First-principles data

* Sc₆CoTe₂ (P-62m): PET-MAD-S 1.6 (machine-learned potential) atomic volume 21.6 Å^3/atom
* Sr3HfTiO7 (I4mm): MACE-MPA-0 (machine-learned potential) atomic volume 14.2 Å^3/atom
* wurtzite lithium chloride: PBE+D3 lowest Γ-point phonon frequency excluding acoustic modes (imaginary reported as negative) 71.53 cm^-1
* W3Mn3B (Fd-3m): PBE net spin moment 0.26 Bohr magnetons per atom
* W₂MoS₃Se₃, free-standing 2D crystal, in-plane εxx = εyy = +1%: PBE electron effective mass 0.39 mₑ
* GeBi₄Te₇ (P-3m1), uniaxial strain ε = -0.75% along [1-100]: rVV10 atomic volume 34.7 Å^3/atom
* rock salt calcium selenide, uniaxial strain ε = -1.2% along [111]: PET-MAD-S 1.6 (machine-learned potential) total energy per atom referenced to zero strain 0.876 meV atom⁻¹, uniaxial stress σ (positive in tension) -0.868 GPa
* PTaO₄ (Cmcm): PBE lowest Γ-point phonon frequency excluding acoustic modes (imaginary reported as negative) -179.1 cm^-1
* CdZn₃Te₄ (Cm), -0.75% biaxial strain parallel to (001): PET-OMat-S (machine-learned potential) atomic volume 30.9 Å^3/atom
* Bi₃Sb₅ (R3m): PET-OMat-S+D3(BJ) (machine-learned potential) atomic volume 32.1 Å^3/atom
* yttrium niobate (P2₁), under biaxial strain of -2.4% in the (100) plane, other dimensions fixed: GW (G₀W₀@PBE) calculated bandgap energy 3.73 eV; vs experiment: YNbO4 (C2/c): optical gap 4.4 eV (at an unstated temperature, from Tauc plots of transmittance, on a single crystal)
* Hf₂VN₃ (I4/mmm): PBEsol spin polarisation in the vicinity of the Fermi level 27.12 %, largest local spin magnetic moment μ_spin 0.723 μ_B
* Ca₂Au₂Pb (P4/mbm), uniaxial strain ε = +1% along [110]: r²SCAN mean transverse strain ε_trans -0.330 %
* MnFe₂ (P-3m1), -4.5% biaxial strain parallel to (0001): r²SCAN (remark: without LO-TO splitting) highest Γ-point phonon frequency 291 cm^-1
* K₂LaV₂O₇ (P2₁/m): PBE+U largest local spin magnetic moment μ_spin 0.990 μ_B
* MnRu₆Al (P4/mmm): r²SCAN (remark: doubtful) N(E) within ~0.2 eV of EF 0.934 states/eV per atom, spin polarisation in the vicinity of the Fermi level -13.23 %, largest local spin magnetic moment μ_spin 3.096 μ_B
* titanium dioxide-II (Pbcn), -1.2% biaxial strain parallel to (010): GFN1-xTB (tight binding) total energy per atom referenced to zero strain 2.392 meV atom⁻¹, avg. in-plane stress (+ = tension) -3.534 GPa
* HfZrTi₂O₈ (Pm), under biaxial strain of +1.6% in the (001) plane, other dimensions fixed: PBE mean nearest-neighbor separation 1.918 angstrom, distance from hafnium to the closest atom in its first coordination shell 1.983 angstrom, longest Hf bond length in the first coordination shell 2.085 angstrom
* Ru₂CoNiSi₈ (R3m), under 4 GPa pressure: PBE lattice constant a 3.799 angstrom, c lattice constant 39.65 angstrom, crystal density 5.474 g/cm³, mean nearest-neighbor separation 2.348 angstrom, distance from ruthenium to the closest atom in its first coordination shell 2.382 angstrom, longest Ru bond length in the first coordination shell 2.490 angstrom
* WNi (P4/mmm), -3.6% biaxial strain in the (001) plane, other dimensions held: PBEsol N(E) within ~0.2 eV of EF 0.941 states/eV per atom, mean Fermi velocity ⟨vF⟩ 4.164 10⁵ m/s, total energy per atom referenced to zero strain 76.38 meV atom⁻¹, avg. in-plane stress (+ = tension) -28.18 GPa
* Si₆O (P-31c), at the lattice parameters of Ge₆O: PBEsol N(E) within ~0.4 eV of EF 0.439 states/eV per atom
* SnO, sheet, +4% biaxial strain in its plane: PBEsol conduction band minimum below the vacuum level 2.81 eV
* t-zirconia, +1.2% biaxial strain parallel to (001): PBE (remark: without LO-TO splitting) highest Γ-point phonon frequency 607 cm^-1; vs experiment: unstrained ZrO2 (tetragonal, P42/nmc): highest zone-centre phonon 648 cm⁻¹ (powder, Raman spectroscopy)
* CSi₅ (P3m1): PBEsol atomic volume 16.6 Å^3/atom